Fe3MnPtNi7 (Pmmm) by r2SCAN+rVV10 → net magnetization 1.57 μB/atom
rhombohedral I$_{5}$LiNa$_{4}$ (R$\bar{3}$m, no. 166), +2% biaxial strain in the (11-20) plane, other dimensions held by r2SCAN → harmonic mean of the directional hole effective masses 0.920 mₑ, energy difference ΔE with respect to the unstrained lattice 3.155 meV/atom, mean in-plane normal stress in the tension-positive convention 0.747 GPa
MgTiGa2 (P4/mmm) by PBEsol → second-order elastic constant C$_{13}$ 59.70 GPa, second-order elastic constant C$_{33}$ 177.4 GPa, second-order elastic constant C$_{44}$ 69.10 GPa, Poisson's ratio (Hill) 0.211, polycrystalline longitudinal sound velocity 5.742 km s⁻¹, S-wave velocity of the polycrystalline material 3.476 km s⁻¹
hexagonal IrS$_{2}$Ti$_{6}$ (P$\bar{6}$2m, no. 189) by HSE06 → calculated energy band gap 0.00 eV
orthorhombic Al$_{3}$Fe$_{5}$ (Immm, no. 71) by PET-OMat-S (machine-learned potential) → V/N 11.6 Å^3/atom
cubic GaPdRhTi (F$\bar{4}$3m, no. 216) by revTPSS → mean density of states in a window of roughly ±0.2 eV centred on E$_{F}$ 0.857 states/eV per atom, avg. Fermi velocity v$_{F}$ 2.733 10⁵ m/s
orthorhombic B$_{2}$FeOs$_{2}$Zr (Cmmm, no. 65), spins up-up-down by r2SCAN → mean density of states in a window of roughly ±0.4 eV centred on E$_{F}$ 0.437 states/eV per atom, spin polarization near the Fermi level -6.86 %, largest local magnetic moment (spin contribution) 2.061 μB
PdCu2Sn4 (R-3m) by PBEsol → V/N 20.0 Å^3/atom
tetragonal Al$_{3}$La$_{2}$Zn$_{5}$ (P$\bar{4}$m2, no. 115), at 4.5 GPa by r2SCAN+SOC (remark: doubtful) → mean density of states in a window of roughly ±0.2 eV centred on E$_{F}$ 0.360 states/eV per atom
orthorhombic AsB$_{10}$N$_{8}$P (C222, no. 21) by PBEsol → mean density of states in a window of roughly ±0.4 eV centred on E$_{F}$ 0.036 states/eV per atom
W2O5 (C2/c), -2% biaxial strain in the (001) plane by r2SCAN → V/N 11.5 Å^3/atom
trigonal Ag$_{2}$Cu$_{3}$Rh (P3m1, no. 156) by MACE-MPA-0 (machine-learned potential) → K$_{0}$ 119 GPa
rhombohedral La$_{2}$MgMnO$_{6}$ (R$\bar{3}$, no. 148) by PBEsol+DMFT → long-time d-shell moment in the paramagnet (maximum over sites) 2.913 μB, largest instantaneous d-shell moment m$_{inst}$ 3.120 μB
rhombohedral Ba$_{2}$LaO$_{6}$Ta (R$\bar{3}$, no. 148), +0.75% uniaxial strain along [1-100] by HSE06 → V/N 16.1 Å^3/atom
trigonal H$_{9}$Li$_{2}$MgNi$_{3}$ (P$\bar{3}$m1, no. 164), +3% biaxial strain in the (0001) plane, other dimensions held by PBEsol → mean density of states in a window of roughly ±0.4 eV centred on E$_{F}$ 0.143 states/eV per atom, energy difference ΔE with respect to the unstrained lattice 8.260 meV/atom, mean in-plane normal stress in the tension-positive convention 6.440 GPa
monoclinic Ca$_{2}$CdO$_{3}$ (C2/c, no. 15) by r2SCAN → effective mass of electrons 0.34 mₑ
orthorhombic CoGa$_{2}$Ti (Cmcm, no. 63) by PBEsol (remark: without LO-TO splitting) → highest Γ-point phonon frequency 304 cm⁻¹
Co2FePtNi4Pd4 (P1) by PBEsol → mean density of states in a window of roughly ±0.4 eV centred on E$_{F}$ 1.219 states/eV per atom, spin polarization near the Fermi level -67.09 %, largest local magnetic moment (spin contribution) 3.074 μB
cubic CuPt$_{7}$ (Fm$\bar{3}$m, no. 225), -2% uniaxial strain along [111] by HSE06 → mean density of states in a window of roughly ±0.2 eV centred on E$_{F}$ 0.682 states/eV per atom
monoclinic C$_{3}$H$_{9}$ClSi (P2$_{1}$/m, no. 11), +3% biaxial strain in the (100) plane, other dimensions held by r2SCAN+D3(BJ) (remark: doubtful) → harmonic mean of the directional hole effective masses 2.359 mₑ
tetragonal Cl$_{4}$CuGa (I$\bar{4}$, no. 82) by PET-MAD-S 1.6 (machine-learned potential) → V/N 24.9 Å^3/atom; vs lab value: Cl4CuGa (P-42c): volume = 24.90 Å³/atom (288 K, diffraction)
rhombohedral AlCu$_{2}$Eu (R$\bar{3}$m, no. 166) by r2SCAN → lowest optical-branch frequency at the BZ center (negative for an imaginary mode) 75.63 cm⁻¹
Li2O (Pnma), +0.75% uniaxial strain along [001] by HSE06+BSE → ground-state direct-exciton binding energy 0.945 eV, first bright exciton energy E$_{X}$ 6.527 eV, n at 589 nm including e–h interaction 1.809; vs lab value: unstrained Li2O (Fm-3m): refractive index = 1.644 (at 589.3 nm, 293 K)
tetragonal FeV$_{7}$ (I4/mmm, no. 139) by optB86b-vdW → mean density of states in a window of roughly ±0.2 eV centred on E$_{F}$ 1.121 states/eV per atom
Ta4CoW5 (P4/mmm) by PET-OMat-S (machine-learned potential) → K$_{0}$ 241 GPa
monoclinic GeSi$_{7}$ (Cm, no. 8), +1.6% biaxial strain in the (010) plane by GW (G0W0@PBEsol) → calculated energy band gap 0.92 eV
tetragonal Al$_{3}$Co$_{2}$Cu (P4/mmm, no. 123) by HSE06 → V/N 11.8 Å^3/atom
trigonal Se$_{2}$SnTe$_{2}$Zr (P$\bar{3}$m1, no. 164) by rev-vdW-DF2 → mean density of states in a window of roughly ±0.2 eV centred on E$_{F}$ 0.379 states/eV per atom
cubic RuSn$_{2}$ (Fm$\bar{3}$m, no. 225) by HSE06 → V/N 20.9 Å^3/atom; vs lab value: RuSn2 (I4/mcm): volume = 19.37 Å³/atom (diffraction)
TiTaCo3Ir (R3m) by r2SCAN+rVV10 → V/N 13.4 Å^3/atom
Hf2ReS5Te (Cm, #8) by MACE-MPA-0 (machine-learned potential) (remark: doubtful: it includes the strain energy of another functional's geometry) → formation energy -1.03 eV atom⁻¹
cubic zinc peroxide, -3% uniaxial strain along [111] by HSE06 → lattice parameter a 4.878 Å, ρ 5.579 g/cc, average nearest-neighbour interatomic distance 1.671 Å, distance from zinc to the closest atom in its first coordination shell 2.098 Å, longest Zn bond length in the first coordination shell 2.117 Å, mean transverse strain ε$_{trans}$ 0.903 %; vs lab value: unstrained ZnO2 (Pa-3): density = 5.5 g/cm³ (298 K); unstrained ZnO2 (cubic, Pa-3): a = 4.871 Å (X-ray diffraction)